Calculated properties

* ScAuGe (space group P6_3mc), +3% (11-20) biaxial strain: r2SCAN unit-cell edge length a 4.394 Å, c lattice constant 7.123 Å, ρ_calc 9.035 g/cm3, nearest-neighbor distance averaged over all atoms 2.691 Å, shortest bond length from Ge to its first coordination sphere 2.611 Å, maximum first-shell bond length around germanium 3.437 Å [expt.: unstrained ScAuGe (P63mc): a = 4.308, c = 6.846 Å (X-ray diffraction)]